Compound; Space group; System; measured; Method; Remark; Result
tetragonal SrMn2Ge2; I4/mmm, no. 139; aluminum-for-germanium substitution (Al_Ge), 1 in 10; -; AM05; -; "density of states N(E) averaged over approximately E_F ± 0.4 eV 0.816 states/eV per atom; spin polarisation of the electronic states near the Fermi level -18.99 %; net magnetic moment of the simulation cell (spin only) 32.27 μB; largest local magnetic moment (spin contribution) 3.308 μB"
Ta2WC3; I4/mmm; (001) surface, 6.6 Å film; -; r²SCAN; -; "⟨d_NN⟩ 2.141 Å; vertical distance between the film's topmost and bottommost nuclei 4.619 Å; shortest interatomic distance d_min 2.057 Å"
alpha-stannous oxide; -; silicon-for-tin substitution (Si_Sn), 1 in 16; -; PET-OMAD-S (machine-learned potential); doubtful: it includes the strain energy of another functional's geometry; ΔE_sub 0.03 eV
BaIrAl4; Pmma; -; -; r2SCAN+SOC; -; density of states N(E) averaged over approximately E_F ± 0.4 eV 0.328 states/eV per atom
monoclinic LiAlSi2O6; C2/c, no. 15; (001)-oriented surface, 4.9 Å film; -; r2SCAN+D3(BJ); -; IP 6.55 eV
B20 NiSi; P213; Be substituting for Si, 6.25% Be; -; HSE; -; density of states N(E) averaged over approximately E_F ± 0.4 eV 0.212 states/eV per atom
tetragonal Ta2Nb2CrN5; I4mm, no. 107; (110)-oriented surface, 4.3 Å film; -; BEEF-vdW; not the ground state; "density of states N(E) averaged over approximately E_F ± 0.2 eV 0.548 states/eV per atom; spin polarisation of the electronic states near the Fermi level 4.60 %; largest local magnetic moment (spin contribution) 2.710 μB"
trigonal YSc3In2N6; P-3m1, no. 164; germanium-for-indium substitution (Ge_In), 1 in 8; -; PET-MAD-S 1.6+D3(BJ) (machine-learned potential); -; ΔE_sub 1.11 eV
NaCl-type gallium(III) nitride; -; -; GaN (P63mc): volume = 11.52 Å³/atom (diffraction); PET-OMat-S (machine-learned potential); -; average volume per atom 9.8 A^3/atom
monoclinic Mg2Zn4S3Se3; Cm, no. 8; neutral sulfur vacancy (V_S) (site 1 of 3), 24-atom cell, from the pure elements; -; MACE-MPA-0 (machine-learned potential); -; defect formation enthalpy ΔH_f 3.86 eV
hexagonal cobalt monoxide; P63mc, no. 186; -; -; r²SCAN; not the ground state; total magnetic moment per atom 1.50 μ_B/atom
LaY3PtCu3; Pmm2; -; -; MACE-MPA-0 (machine-learned potential); -; average volume per atom 22.9 A^3/atom